First-principles data

compound  space group  method  remark  highest zone-center phonon frequency [cm-1]  lab value
Pb₂SnBrF₅  P4mm, tetragonal  r2SCAN+rVV10  without LO-TO splitting  387  -
Rb₃Ta(O₂)₄  I4̄2m, tetragonal  r²SCAN  without LO-TO splitting  901  highest zone-centre phonon 831 cm⁻¹ (powder, room-temperature Raman)
SrPbI4  Pmc21  r2SCAN+rVV10  without LO-TO splitting  123  -
Sc₅Al₃O₁₂  Ia3̄d, cubic  r²SCAN  without LO-TO splitting  868  -